Calculated properties

| Formula | Space group | System | Method | Remark | Result | observed |
|---|---|---|---|---|---|---|
| HfZrS₂Te₂ | Pm, monoclinic | - | r²SCAN | doubtful: it includes the strain energy of another functional's geometry | formation energy -1.4 eV/atom | - |
| CuPt | P4/mmm | 1 + 1 superlattice | GGA-PBE | - | volume 14 Å³/atom | - |
| Cd₂ZnHgS₂Se₂ | R3m, rhombohedral | (2+2) SL | PET-OMAD-S (machine-learned potential) | - | formation energy -0.5 eV/atom | - |
| CdHgSSe | R3m, rhombohedral | - | PBEsol0 | - | calculated band gap 1.1 eV | - |
| Ni3S2 | R32 | - | GGA-PBEsol | - | volume 13 Å³/atom | volume = 13.50 Å³/atom (diffraction) |
| ordered In₀.₅Ga₀.₅S | - | free-standing 2D crystal, two monolayers in the same orientation, sulfur above sulfur | HSE06@PBE | doubtful | electron affinity 4.6 eV | - |
| Co₂Cu₂AlIn | P3m1, trigonal | (1+1) SL | GGA-PBE | - | formation energy 0.2 eV/atom | - |
| Pb₅SnSe₆ | C2/m, monoclinic | - | r²SCAN | - | calculated band gap 0.4 eV | - |
| C15 CaAl₂ | Fd3̄m, cubic | - | r²SCAN | - | lattice constant a 7.980 Å; density 2.458 g/cm³; mean distance to the nearest neighbour 2.984 Å; mean distance from Al to its 6 nearest neighbours 2.821 Å | a = 8.02 Å (C15 Laves), density = 2.405 g/cm³ (X-ray density) |
| ordered AlAs₀.₅P₀.₅ | P3m1, trigonal | (1+1) SL | r²SCAN | - | electron effective mass 0.32 m_e | - |
| KCuCdS2 | I-4m2 | - | GGA-PBEsol | - | formation energy -0.7 eV/atom | - |
| VMoN₂ | P3̄m1, trigonal | - | GGA-PBE | - | density of states within about 0.4 eV of the Fermi level 0.477 states/eV per atom | - |
| MnFeS₂O₈ | C2/m, monoclinic | (1+1) SL | PBE+U | - | magnetic moment 0.8 μB/atom | - |
| cobalt(II) bromide (CoBr₂) | - | free-standing 2D crystal, two monolayers in the same orientation, bromine above bromine | rev-vdW-DF2 | - | electron affinity 6.0 eV | - |
| HfSn3S8 | R-3m | - | GGA-PBEsol | - | volume 23 Å³/atom | - |
| WSSe | - | free-standing 2D crystal, 2L, θ = 0°, S-over-hollow registry | HSE | doubtful | electron affinity 3.1 eV | - |
| L10 NiPd | P4/mmm, tetragonal | (1+1) SL | GGA-PBEsol | - | density of states within about 0.4 eV of the Fermi level 1.497 states/eV per atom; spin polarisation near the Fermi level -57.22 %; largest spin moment on one atom 0.774 μB; Drude plasma energy (mean over directions) 7.083 eV; Drude plasma energy (in the basal plane) 7.115 eV; Drude plasma energy (along c) 7.021 eV | - |
| zinc-blende aluminum phosphide | - | - | LDA | - | formation energy -0.6 eV/atom | formation enthalpy = -39.8 kcal/mol (298 K) |
| MgCd₃Se₂S₂ | Cmm2, orthorhombic | (1+1) SL | GGA-PBE | - | hole mass (harmonic mean over directions) 0.355 m_e | - |
| NaBiTeSe | P3m1, trigonal | (2+2) SL | GGA-PBE | - | density 4.707 g/cm³; mean distance to the nearest neighbour 2.868 Å; lattice constant a 5.170 Å; lattice constant c 13.37 Å; mean distance from Te to its 4 nearest neighbours 3.045 Å; mean distance from Se to its 4 nearest neighbours 2.954 Å | - |
| MoNi3 | Pmmn | - | PW91 | - | volume 12 Å³/atom | volume = 11.90 Å³/atom (diffraction) |
| gallium telluride (GaTe) | - | free-standing 2D crystal | PBE+D3(BJ) | - | formation energy -0.2 eV/atom | - |
| Ti₆AlInC₂ | Pmma, orthorhombic | (2+2) SL | PET-OMAD-S (machine-learned potential) | - | formation energy -0.6 eV/atom | - |
| indium monosulfide (InS) | - | free-standing 2D crystal | r²SCAN | - | electron affinity 4.4 eV | - |
| Hf2C | P42/mnm | - | GGA-PBE | - | formation energy -0.7 eV/atom | - |
| ideal beta-cristobalite silica | - | - | GLLB-SC | - | electron effective mass 0.63 m_e | SiO2 (amorphous): electron mass = 0.5 m_e (film, tunnelling effective mass, thermally grown thin oxide, Fowler-Nordheim tunnelling) |
| BaNiPdAs2 | P21/m | 1 + 1 superlattice | GGA-PBEsol | - | density 7.325 g/cm³; mean distance to the nearest neighbour 2.586 Å; lattice constant a 4.273 Å; lattice constant b 4.220 Å; lattice constant c 11.37 Å; β of the conventional cell 90.25 ° | - |
| Mo | Im-3m | - | SCAN | - | calculated band gap 0.0 eV | band gap = 0 eV (a metal, no gap) |
| TaNbAsP | Pmn2₁, orthorhombic | (2+2) SL | GGA-PBE | - | mean distance from Ta to its 6 nearest neighbours 2.589 Å | - |
| CsNaTe | P4/nmm, tetragonal | - | rSCAN | - | volume 41 Å³/atom | - |
| SnPbSi₂Ge₄ | P3m1, trigonal | (1+1) SL | PET-OMAD-S (machine-learned potential) | - | formation energy 0.2 eV/atom | - |
| Nb6InPt | Pm-3 | 1 + 1 superlattice | SevenNet-l3i5 (machine-learned potential) | - | bulk modulus 173 GPa | - |